Within r²SCAN, Ti6In2C (Fm-3m) is found to have a colour CIELAB (L*) of 77, a colour CIELAB (a*) of 3, a colour CIELAB (b*) of 1 and a colour CIELAB (C*) of 3.

Rb2SnBi (Pbcm) was studied in r²SCAN+rVV10, where its energy of formation equals -0.46 eV/atom.

Ag2Cu2Cl5 (P21/m) was studied in r²SCAN+U+rVV10, where its field gradient Vzz (Cu) equals -3.77 ×10²¹ V/m², its field gradient's asymmetry (Cu) equals 0.82, its quadrupole coupling size (Cu) equals 20.1 MHz and its highest NQR line (Cu) equals 11.1 MHz.

Sr2Pd3Al4Ge (P-4m2) was studied in r²SCAN, where its absorption of a small sphere in water (400 to 700 nm) equals 26 μm²/μm³ and its absorption of a small sphere in water (700 to 1350 nm) equals 4.5 μm²/μm³.

Within r²SCAN, Ba2Pd5Ge4 (Cmce) is found to have a mean Bader charge (Ba) of 1.32 e, a mean Bader charge (Pd) of -0.53 e and a mean Bader charge (Ge) of 0.01 e.

Within r²SCAN, NiSnGe (F-43m) is found to have a reflectance (450 nm) of 57 %, a reflectance (550 nm) of 65 %, a reflectance (633 nm) of 66 % and a reflectance (650 nm) of 64 %.

Mg8Au2Sn (Cm) was studied in r²SCAN, where its states at the Fermi level equals 0.30 per eV per atom.

Zr3Mn2Au (P4/mmm) was studied in r²SCAN, where its permittivity at 633 nm (ε1) equals -4.7 and its permittivity at 633 nm (ε2) equals 18.

Within r²SCAN, CaZnF4 (P21/c) is found to have an electron density of states mass of 0.56 m_e, an effective density of conduction states at 300 K of 1e+19 per cm³, a distance to the next conduction band of 2.88 eV, a hole mass of 6.0 m_e, a hole density of states mass of 8.6 m_e and an effective density of valence states at 300 K of 6.3e+20 per cm³.

Experiment gives NiPtSi (P-62m) a band gap of 0 eV (metallic, no gap). Within HSE06, NiPtSi (P4/nmm) is found to have a theoretical band gap with spin-orbit coupling of 0.00 eV.

Sc2NbGa3 (Cmmm) was studied in r²SCAN, where its mean Bader basin volume (Sc) equals 11.6 Å³, its mean Bader basin volume (Nb) equals 18.6 Å³ and its mean Bader basin volume (Ga) equals 21.2 Å³.

Li3Ca2USe6 (C2/m) was studied in r²SCAN, where its field gradient Vzz (Ca) equals 0.52 ×10²¹ V/m², its field gradient's asymmetry (Ca) equals 0.49, its quadrupole coupling size (Ca) equals 0.509 MHz and its highest NQR line (Ca) equals 0.106 MHz.

ordered SnTe0.75Se0.25 (Cmmm) was studied in r²SCAN+rVV10, where its elastic constant (C44) equals 18.3 GPa, its elastic constant (C55) equals 66.3 GPa and its elastic constant (C66) equals 18.1 GPa.

PdPt4Ag (P4/mmm) was studied in r²SCAN, where its plasma frequency equals 5.71 eV, its rms Fermi velocity equals 3.85 ×10⁵ m/s, its resistivity times mean free path equals 7.27 ×10⁻¹⁶ Ω m², its lowest plasma frequency equals 4.25 eV, its highest plasma frequency equals 6.32 eV and its resistivity times mean free path along best axis equals 5.97 ×10⁻¹⁶ Ω m².

YZr4O9 (P1) was studied in r²SCAN, where its elastic constant (C11) equals 372 GPa, its elastic constant (C12) equals 112 GPa, its elastic constant (C13) equals 122 GPa, its elastic constant (C22) equals 281 GPa, its elastic constant (C23) equals 151 GPa and its elastic constant (C33) equals 327 GPa.

Within r²SCAN shifted to the HSE06 gap, beta-lithium arsenate is found to have a refractive index at long wavelengths of 1.64, an electronic permittivity of 2.68, a refractive index at 589 nm of 1.65, a birefringence at long wavelengths of 0.005, a birefringence at 589 nm of 0.005 and a Abbe number of 61.